Computed values

Pd3Pt5 [I4/mmm] by DFT (PBEsol) => energy of mixing from Pt and Pd in the Fm-3m structure -26.26 meV/atom
NbWO4 [P-421m] by DFT (PBEsol) => density of states within about 0.4 eV of the Fermi level 0.381 states/eV per atom
Sb2SeTe2, sheet by MS2 (remark: doubtful) => electron affinity 4.29 eV
ScInN2 [C2/m], neutral N vacancy (next to 3 In and 3 Sc), 24-atom cell by DFT (PBE) => mean outward shift of the defect site's first shell of neighbours 0.033 Å, largest shift of a host atom 0.170 Å
orthorhombic KCNS, (010)-oriented surface, t_film = 6.6 Å by DFT (PBE) (remark: doubtful: it includes the strain energy of another functional's geometry) => surface energy 0.14 J/m2
AuGaAl [I-4m2], In replacing Ga (In(Ga)), +4.5% biaxial strain in the (001) plane, 1/8 doping by DFT (PBEsol) => substitution energy 0.22 eV
ordered Sn0.25Si0.75C [P-43m], Al replacing Sn (Al(Sn)), 1 out of 8 by r2SCAN meta-GGA (remark: doubtful) => net spin moment of the cell 0.996 μB
tantalum monophosphide [P-6m2] by r2SCAN meta-GGA (remark: doubtful: it includes the strain energy of another functional's geometry) => formation energy -1.00 eV/atom
ordered W0.5Mo1.5PtAg [Pm], Mg replacing Ag (Mg(Ag)) (next to 2 Ag, 6 Mo and 4 Pt), with 25% magnesium by r2SCAN meta-GGA => density of states within about 0.4 eV of the Fermi level 0.748 states/eV per atom
BiSbTe3, sheet by PET-OMAD-S (machine-learned potential) => formation energy -0.15 eV/atom
WMoS2Se2 [P3m1] by PBE+D3(BJ) => computed widest gap near the Fermi level 0.736 eV, computed gap between filled and empty levels 0.736 eV; vs lab value: WMoS2Se2 (alloy, P63/mmc): optical gap 1.74 eV (nanostructure, UV-Vis absorbance)
scheelite-type LuVO4 [I41/a], (001) surface, 8.2 Å film by vdW-DF2 => computed band gap 2.55 eV; vs lab value: bulk LuVO4 (I41/amd): band gap 3.87 eV (luminescence excitation spectra)
bcc elemental tantalum, (110)-oriented surface, t_film = 4.7 Å by DFT (PBE) => work function 4.59 eV; vs lab value: work function 4.8 eV (bcc, (110) face)
Al3B5N8 [Cm] by DFT-LDA => computed widest gap near the Fermi level 3.202 eV, computed gap between filled and empty levels 3.202 eV
bcc Fe [Im-3m], Ti substituting for Fe, 1 in 32 by DFT (PBEsol) (remark: doubtful) => substitution energy -0.82 eV
ordered Na0.5Li0.5YSe2 [C2/m] by HSE06@PBE => computed smallest direct gap 2.821 eV
ordered MoS1.5Se0.5 [C2/m], 2D sheet, thickness 1 layer by DFT-LDA (remark: doubtful) => ionization energy 6.25 eV
ZrBrCl [P4/nmm] by PW91 => density of states within about 0.2 eV of the Fermi level 1.591 states/eV per atom
CaCoNiAs2 [I-4m2] by DFT (PBEsol) => lattice constant a 3.987 Å, lattice constant c 10.02 Å, density 6.411 g/cm³, mean distance to the nearest neighbour 2.478 Å, shortest distance between two atoms 2.319 Å
ordered GeS0.5Te0.5 [Cm], neutral Ge self-interstitial (Ge(i)), 36-atom host supercell, chemical potentials taken from the elemental phases by revTPSS (remark: doubtful: it includes the strain energy of another functional's geometry) => formation energy 0.92 eV
MgHgZnTe3 [Imm2], (100)-oriented surface, t_film = 8.9 Å by GLLB-SC => computed smallest direct gap 2.311 eV
ordered Si0.5Sn0.25Ge0.25 [Pmm2], neutral Si vacancy (V(Si)) (next to 4 Ge), supercell of 24 atoms by r2SCAN meta-GGA => mean outward shift of the defect site's first shell of neighbours -0.192 Å, largest shift of a host atom 0.329 Å
gallium orthoniobate [Cmmm], (010)-oriented surface, t_film = 6.7 Å by DFT (PBEsol) => computed smallest direct gap 2.895 eV
Al2NP [P-4m2], (100)-oriented surface, t_film = 8.9 Å by PBEsol+D3 => ionization energy 4.65 eV
NaI [Fm-3m], (001) surface, 12.8 Å film by HSE06 hybrid DFT => computed band gap 4.78 eV; vs lab value: bulk NaI (Fm-3m): band gap 5.9 eV (at an uncertain temperature)
ruthenium monoaluminide, (110) thin film, approximately 11 Å thick, with Ti on the outermost Al sites by DFT (PBEsol) => computed band gap 0.00 eV
C40 TaSi2 [P6422], (0001) surface, 6.6 Å film by DFT (PBE) => density of states within about 0.2 eV of the Fermi level 0.887 states/eV per atom
HfTi5N6 [P2/m] by r2SCAN meta-GGA => lattice constant a 5.265 Å, lattice constant b 3.042 Å, lattice constant c 7.421 Å
Ce3ZrO8 [Pm-3m] by r2SCAN meta-GGA (remark: doubtful: it includes the strain energy of another functional's geometry) => energy of mixing from CeO2 and ZrO2 in the Fm-3m structure 33.34 meV/atom
InAl2Sb3 [P3m1], neutral antisite Sb on the In sublattice (Sb(In)), 24-atom host supercell, chemical potentials taken from the elemental phases by SevenNet-0 (machine-learned potential) => formation energy 0.73 eV
Ge2SSe, sheet by HSEsol => ionization energy 5.19 eV
Hf2ZrMoPb2 [Immm] by DFT (PBEsol) => density of states within about 0.2 eV of the Fermi level 0.515 states/eV per atom, shear modulus (Hill average) 27.08 GPa, Young's modulus (Hill average) 75.02 GPa